First-principles data

vacancy-ordered double perovskite cesium tellurium bromide (Fm-3m, cubic), neutral bromine vacancy (V(Br)), cell size N_atoms = 36 by HSE12s => theoretical widest DOS gap near the Fermi level E_F 1.441 eV, theoretical energy gap between occupied and unoccupied states 1.441 eV, net spin magnetic moment per cell 1 μB, max. atomic spin moment m_s 0.471 μB; vs measured: undoped Cs2TeBr6 (Fm-3m): optical gap 2.68 eV (powder, UV-visible absorption)
BZrN2Cl (I-4m2) by HSE => theoretical widest DOS gap near the Fermi level E_F 3.778 eV, theoretical energy gap between occupied and unoccupied states 3.778 eV